DFT results

Formula	Space group	System	Functional	Remark	Highest phonon wavenumber at q = 0 (without LO–TO splitting) [cm^-1]	lab value
BNi2	I4/mcm, no. 140	under uniaxial strain of +2.4% in the [001] direction	r2SCAN	without LO-TO splitting	494	-
pyrochlore O7Sc2Si2	-	pressurized to 8 GPa	PBEsol	without LO-TO splitting	894	-
OSn	Pmn2_1, no. 31	-	rev-vdW-DF2	doubtful: it relaxed to a cell whose proportions differ from the given one's by over 8%; without LO-TO splitting	440	-
ZrSi2Ge3	P3m1	-	HSE06	without LO-TO splitting	396	-
Nb2TiSiC4	P3m1	+1.5% shear strain between [1-100] and [0001]	PET-OMat-S (machine-learned potential)	without LO-TO splitting	695	-
CoNiGeSi3	R3m	+0.8% uniaxial strain along [0001]	r2SCAN	without LO-TO splitting	376	-
HfNiSc	P4/nmm, no. 129	-	PBEsol	without LO-TO splitting	252	-
Al2CdLaPt2	P-3m1, no. 164	-	PBEsol	without LO-TO splitting	304	-
Cd2PbS2Se	P1, no. 1	same cell size and shape as Cd2HgS2Se	PBEsol	without LO-TO splitting	262	-
AlLiSe4Zn2	I-42m, no. 121	-	HISS	without LO-TO splitting	378	-
wurtzite MgTe	P63mc	-3% uniaxial strain along [11-20], other dimensions held	PET-MAD-S 1.6 (machine-learned potential)	without LO-TO splitting	289	-
Cs2O2S2W	C2/c, no. 15	(001) biaxial strain, ε = -0.75%	r2SCAN	without LO-TO splitting	904	-
Al3CuRu2	P4/mmm, no. 123	-	PBEsol	without LO-TO splitting	376	-
Br5PRb2	I4mm, no. 107	-	PBEsol	without LO-TO splitting	376	-
ordered GaP0.25As0.75	Pm, no. 6	-	r2SCAN	without LO-TO splitting	354	-
CaMgSn	P4/nmm, no. 129	-	PET-OMAD-S (machine-learned potential)	without LO-TO splitting	249	-
Ni3W	P6_3/mmc, no. 194	-	EAM (force field)	without LO-TO splitting	299	-
AlCo3Mn2	Cmmm, no. 65	-	r2SCAN	without LO-TO splitting	375	-
KLi2As	R-3m	-	PBEsol	without LO-TO splitting	434	-
NbPt	P4/mmm, no. 123	same cell size and shape as NbRh	HSE06	without LO-TO splitting	230	-
GeV	P2_13, no. 198	-	HISS	without LO-TO splitting	350	-
LuCuSi	P63mc	-	HSE06	without LO-TO splitting	322	-
ordered Hg0.2Zn0.8S0.2Te0.8	R3m, no. 160	-	r2SCAN	without LO-TO splitting	306	-
C2CuK	P4/mmm, no. 123	-	HISS+SOC	without LO-TO splitting	2097	C2CuK (P42/mmc): highest zone-centre phonon = 1959 cm⁻¹ (powder, Raman)
N9Sb	R-3, no. 148	pressurized to 8 GPa	PET-OMat-S+D3(BJ) (machine-learned potential)	without LO-TO splitting	2290	-
AgPt7	Fm-3m, no. 225	-	PBEsol	without LO-TO splitting	218	-
NiCuAl2	I-4m2	-	HSEsol	without LO-TO splitting	406	-
ordered ZnS0.6Te0.4	I-4m2, no. 119	-	PBEsol	without LO-TO splitting	300	-
Li2CuP	F-43m	-	PBEsol	without LO-TO splitting	448	-
GePb3Sn2	P3m1, no. 156	-	PBEsol	without LO-TO splitting	192	-
AlAsBiGa	Pmc2_1, no. 26	-	PBEsol	without LO-TO splitting	343	-
KAgC2	P4/mmm	-1.5% biaxial strain in the (110) plane	HISS	without LO-TO splitting	2152	unstrained KAgC2 (P4/mmm): highest zone-centre phonon = 1963 cm⁻¹ (Raman)